DFT results

formula	space group	case	method	result	lab value
Al2PAs	R3m	under -1.2% of biaxial strain in the (0001) plane ({111} on the underlying cubic axes)	GGA-PBEsol	length of lattice vector a 3.894 Å; cell length c 19.45 Å	-
molybdenum boride (MoB4)	Immm	-	GGA-PBE	length of lattice vector a 2.961 Å; cell length b 4.979 Å; cell length c 5.775 Å	-
GaP	I-4m2	Se substituting for P, under +2.4% of biaxial strain in the (001) plane, 1 in 16	GGA-PBE	length of lattice vector a 3.985 Å; cell length c 5.433 Å; ⟨d⟩ from the doped site to its 4 NNs 2.580 Å; volumetric strain based on volume per atom 0.711 %	-
intermetallic Ni2CuSn	Amm2	Pb atom occupying a Sn lattice site (site 1 of 2), 1 in every 8 substituted	GGA-PBE	length of lattice vector a 4.305 Å; cell length b 5.377 Å; cell length c 9.384 Å; ⟨d⟩ from the doped site to its 12 NNs 2.731 Å; volumetric strain based on volume per atom 0.862 %	-
CO2	P3_121	B atom occupying a C lattice site, 1 in every 18 substituted	r2SCAN meta-GGA	length of lattice vector a 4.045 Å; cell length c 4.588 Å; ⟨d⟩ from the doped site to its 4 NNs 1.454 Å; volumetric strain based on volume per atom 1.160 %	-
ordered In0.4Ga0.2Al0.4N	R3m	O atom occupying a N lattice site (next to 3 Ga and 1 In), 1 in every 15 substituted	GGA-PBE	length of lattice vector a 3.318 Å; cell length c 41.23 Å; ⟨d⟩ from the doped site to its 4 NNs 2.138 Å; volumetric strain based on volume per atom 1.152 %	-
titanium niobium silicide (TiNbSi4)	F222	-	GGA-PBEsol	length of lattice vector a 4.782 Å; cell length b 8.251 Å; cell length c 8.593 Å; ρ_calc 4.958 g/cm^3; ⟨dNN⟩ 2.538 Å; shortest interatomic distance d_min 2.521 Å	-
ordered Al0.8Ga0.2As	Cm	-	GGA-PBEsol	length of lattice vector a 6.945 Å; cell length b 4.026 Å; cell length c 16.52 Å; ρ_calc 4.009 g/cm^3; ⟨dNN⟩ 2.456 Å; average distance between Al and its 4 nearest neighbours 2.459 Å	-
calcium lanthanum aluminum oxide (CaLaAlO4)	I4mm	Ge atom occupying an Al lattice site, 1 in every 5 substituted	r2SCAN meta-GGA	length of lattice vector a 3.708 Å; cell length c 12.37 Å; ⟨d⟩ from the doped site to its 5 NNs 1.863 Å; volumetric strain based on volume per atom 0.574 %	-
ordered Cd0.5Zn0.5SnO3	R3	-	GGA-PBE	length of lattice vector a 5.469 Å; cell length c 14.69 Å; ρ_calc 6.694 g/cm^3; ⟨dNN⟩ 2.082 Å; average distance between Sn and its 6 nearest neighbours 2.109 Å	-
InGaSSe	-	As substituting for Se in a sheet, 1 in 9	GGA-PBE	length of lattice vector a 3.825 Å; separation of the outermost nuclei along the surface normal 5.318 Å; ⟨d⟩ from the doped site to its 3 NNs 2.645 Å; change in the in-plane area per atom -1.214 %	-
ordered Hf0.75Zr0.25N	Cmmm	biaxial ε∥ = +0.75% in (001) ∥ {110}_cubic	GGA-PBEsol	length of lattice vector a 6.422 Å; cell length b 9.083 Å; cell length c 3.169 Å	-
elpasolite Cs2KScCl6	Fm-3m	-	GGA-PBE	length of lattice vector a 11.07 Å	a = 10.873 Å (elpasolite)
hafnium platinum silicide (HfPtSi2)	Pmn2_1	-	GGA-PBE	length of lattice vector a 4.106 Å; cell length b 5.769 Å; cell length c 5.293 Å; ρ_calc 11.38 g/cm^3; ⟨dNN⟩ 2.596 Å; shortest interatomic distance d_min 2.540 Å	-
C	-	nanosheet	GGA-PBE	length of lattice vector a 2.467 Å; separation of the outermost nuclei along the surface normal 0.000 Å	-
intermetallic YTh3	Pm-3m	Hf atom occupying a Th lattice site, 1 in every 24 substituted	r2SCAN meta-GGA	length of lattice vector a 5.041 Å; ⟨d⟩ from the doped site to its 12 NNs 3.513 Å; volumetric strain based on volume per atom -1.228 %	-
magnesium cobalt phosphide (MgCo6P4)	P-6m2	-	GGA-PBE	length of lattice vector a 6.563 Å; cell length c 3.357 Å; ρ_calc 6.654 g/cm^3; ⟨dNN⟩ 2.277 Å; average distance between Mg and its 12 nearest neighbours 2.763 Å	a = 6.609, c = 3.38 Å (diffraction)
4H-SiC	-	In atom occupying a Si lattice site (site 2 of 2), 1 in every 16 substituted	GGA-PBEsol	length of lattice vector a 3.108 Å; cell length c 10.25 Å; ⟨d⟩ from the doped site to its 4 NNs 2.116 Å; volumetric strain based on volume per atom 2.951 %	-
HfTiGeSi3	C2	-	DFT-LDA	length of lattice vector a 4.910 Å; cell length b 8.408 Å; cell length c 4.987 Å; ρ_calc 7.094 g/cm^3; ⟨dNN⟩ 2.579 Å; lattice parameter β (conventional cell) 119.4 °	-
NbWS2Te2	-	nanosheet	r2SCAN meta-GGA	length of lattice vector a 3.464 Å; cell length b 6.007 Å; separation of the outermost nuclei along the surface normal 3.359 Å	-
hafnium zirconium tin oxide (Hf2ZrSnO8)	Pmmm	Y atom occupying a Hf lattice site (site 1 of 2), 1 in every 4 substituted	r2SCAN meta-GGA	length of lattice vector a 3.254 Å; cell length b 6.887 Å; cell length c 6.879 Å; ⟨d⟩ from the doped site to its 6 NNs 2.220 Å; volumetric strain based on volume per atom 3.002 %	-
zinc titanium antimonide (ZnTiSb2)	R3m	-	PBE+D3(BJ)	length of lattice vector a 4.115 Å; cell length c 19.57 Å; ρ_calc 6.191 g/cm^3; ⟨dNN⟩ 2.653 Å; mean layer spacing 6.524 Å	-
ScPdSb	Imm2	under +0.75% of biaxial strain in the (110) plane (on the ordered crystal's own axes)	GGA-PBEsol	length of lattice vector a 4.424 Å; cell length b 4.482 Å; cell length c 6.339 Å	-
ordered Mg0.2Cd0.6Hg0.2Te	Imm2	-	GGA-PBE	length of lattice vector a 4.682 Å; cell length b 4.682 Å; cell length c 32.84 Å; ρ_calc 5.536 g/cm^3; ⟨dNN⟩ 2.853 Å; shortest interatomic distance d_min 2.824 Å	-